DFT results

At the HSE06 hybrid DFT level, higher manganese silicide Mn4Si7 (ε_[001] = -0.8%, uniaxial) shows a calculated smallest valence-to-conduction band gap at the same k-point of 1.550 eV. Measurements on Mn4Si7 (P-4c2) find a smallest direct gap of 0.9 eV (film, optical absorption).
According to DD-r2SCANH, C6H8N2 (space group P2_1/c) has a calculated smallest valence-to-conduction band gap at the same k-point of 6.340 eV.
At the r2SCAN+D3(BJ) level, Sc2Sb2Se3Te3 (space group Pm) shows a calculated smallest valence-to-conduction band gap at the same k-point of 0.556 eV.
At the HSE06+D3(BJ) level, HfSnPtSe6 (space group P3m1) shows a calculated smallest valence-to-conduction band gap at the same k-point of 1.654 eV.
At the DD-RSH-CAM level, C2H2N6O4 (space group P2_1/c) (pressure: 6 GPa) shows a calculated smallest valence-to-conduction band gap at the same k-point of 6.530 eV.
At the B3PW91 level, YScCu2O4 (space group P-3m1) (-3.6% biaxial strain parallel to (0001), zero out-of-plane strain) shows a calculated smallest valence-to-conduction band gap at the same k-point of 4.190 eV.
At the r2SCAN meta-GGA level, La2YIn3S6 (space group C2/m) shows a calculated smallest valence-to-conduction band gap at the same k-point of 1.833 eV.
At the HSE06 hybrid DFT level, fergusonite LuNbO4 (space group C2/c) (+4.5% biaxial strain in the (001) plane, other dimensions held) shows a calculated smallest valence-to-conduction band gap at the same k-point of 5.364 eV and a median optical excitation energy of 9.687 eV.
According to GW (G₀W₀@HSE06), Bi2Si3O9 (space group P6_3/m) (pressure: 2 GPa) has a calculated smallest valence-to-conduction band gap at the same k-point of 5.991 eV.
At the HSE06 hybrid DFT level, Bi2GaS4I (space group C2/m) (on the lattice of Bi2InS4I) shows a calculated smallest valence-to-conduction band gap at the same k-point of 2.003 eV.
According to HSE06 hybrid DFT, Cd2Zn3S2Te3 (space group R3m) ((0001) plane strained biaxially by -2%) has a calculated smallest valence-to-conduction band gap at the same k-point of 0.825 eV, a strain-induced change in total energy of 7.214 meV atom⁻¹ and an average of the two in-plane principal stresses (tension taken as positive) of -2.041 GPa.
According to HSE06+D3(BJ), C16H11ClO (space group P1) (+1% biaxial strain in the (001) plane) has a calculated smallest valence-to-conduction band gap at the same k-point of 3.068 eV and a direction-averaged hole mass mh (harmonic mean) of 2.742 m_0.